Simulation summary

According to PET-OMat-S (machine-learned potential), Y₂AlSi₂ (Immm) (ε_biax = -0.75% in the (001) plane) has a strain energy of 1.359 meV/atom and an average in-plane stress (σ_xx + σ_yy)/2 (tensile > 0) of -1.407 GPa. According to GGA-PBEsol, CdTe (cadmium telluride) has a K_0 of 42 GPa. In experiments on it, the bulk modulus is 43.7 GPa. At the EAM (force field) level, C15 ZrMo2 (Fd-3m) (remark: without LO-TO splitting) shows a maximum zone-center phonon frequency (no LO-TO splitting) of 312 cm-1. According to GGA-PBEsol, In₂Ga₃AlAs₆ (Cm) has a lattice constant a of 13.62 Å, a cell parameter along the b axis of 4.103 Å, a c of 11.63 Å, a density ρ of 5.171 g/cc, a ⟨d_NN⟩ of 2.477 Å and an interaxial angle β in the conventional cell of 115.3 °. At the GGA-PBE level, ordered MgCuS₁.₅Se₀.₅ (P3m1) shows a formation enthalpy of -0.69 eV atom⁻¹. According to PET-MAD-S 1.6 (machine-learned potential), HfZr₄CN₄ (R3m) (ε_biax = +1.5% in the (0001) plane) has a strain energy of 6.827 meV/atom and an average in-plane stress (σ_xx + σ_yy)/2 (tensile > 0) of 5.895 GPa. At the r2SCAN meta-GGA level, Au (gold) (at 2.5 GPa) shows a calculated bandgap energy of 0.00 eV. Experiment gives Au (Fm-3m) at ambient pressure a band gap of 0 eV (a metal, no gap). According to rSCAN, Pb₆S₃SeTe₂ (P2/m) has a calculated minimum vertical band gap of 0.510 eV. At the GGA-PBEsol level, HfTaMoC₃ (P3̄m1) (under uniaxial strain of -2.25% in the [112̄0] direction, other dimensions fixed) shows a DOS near E_F (about ±0.4 eV) of 0.336 states/eV per atom, a strain energy of 11.39 meV/atom and an applied uniaxial stress (σ > 0 for tension) of -13.99 GPa. According to GLLB-SC, w-BN (P63mc) (+1.6% biaxial strain in the (11-20) plane) has a calculated bandgap energy of 7.63 eV. Experiment gives unstrained BN (hexagonal, P63/mmc) a band gap of 5.9 eV (direct). According to PET-OMat-S (machine-learned potential), Zn₅HgTe₆ (P3m1) (remark: without LO-TO splitting) has a maximum zone-center phonon frequency (no LO-TO splitting) of 184 cm-1. At the GGA-PBE level, TbFeCu₄Sn (Pnma) shows a V/N of 15.8 Å³ per atom. At the PET-OMAD-S (machine-learned potential) level, ordered Mg₀.₇₅Zn₀.₂₅Se (P3m1) shows a K_0 of 49 GPa. At the GGA-PBE level, Hg₂ZnSe₃ (C2) (remark: without LO-TO splitting) shows a maximum zone-center phonon frequency (no LO-TO splitting) of 225 cm-1. At the WC level, ordered Sn₀.₅Ge₀.₅O₂ (P2/c) (ε_biax = -1% in the (001) plane) (remark: doubtful) shows a directionally averaged hole effective mass (harmonic mean) of 0.797 m_e. According to SevenNet-0 (machine-learned potential), Ge3Si (R-3m) has a V/N of 22.7 Å³ per atom. At the GGA-PBE level, AuCo₄InS₈ (F4̄3m) (at 4 GPa) shows a lattice constant a of 9.709 Å, a density ρ of 5.835 g/cc, a ⟨d_NN⟩ of 2.273 Å and an average nearest-neighbor distance at the 4-coordinate In site of 2.434 Å. According to GGA-PBEsol, CoAuNi₂Si₄ (Pm) (ε_biax = -3% in the (001) plane) has a calculated bandgap energy of 0.00 eV. At the HSE06@PBE level, ordered W₀.₅Mo₀.₅S₀.₂₅Te₁.₇₅ (Pm) shows a calculated minimum vertical band gap of 1.253 eV. According to SevenNet-l3i5+D3(BJ) (machine-learned potential), ordered W₀.₇₅Mo₀.₂₅SSe (Cm) (ε_biax = +1.6% in the (100) plane) has a strain energy of 10.46 meV/atom and an average in-plane stress (σ_xx + σ_yy)/2 (tensile > 0) of 2.929 GPa. At the GGA-PBE level, CuBiO₃ (R3̄c) shows a polycrystalline shear modulus in the Voigt-Reuss-Hill approximation of 41.43 GPa, a VRH Young's modulus of 108.4 GPa, a second-order elastic constant C11 of 190.8 GPa, a second-order elastic constant C12 of 109.9 GPa, a second-order elastic constant C13 of 67.68 GPa and a second-order elastic constant C33 of 84.80 GPa. At the r²SCAN0 level, TiSi₂O₆ (C222) (ε_biax = -3% in the (001) plane) shows a calculated bandgap energy of 6.95 eV. According to r2SCAN meta-GGA, TlScF4 (P4/mmm) has an electron effective mass of 0.64 m_e. At the WC level, TiNbCN (P4/mmm) shows a DOS near E_F (about ±0.2 eV) of 0.386 states/eV per atom and a ⟨v_F⟩ of 7.098 10⁵ m/s.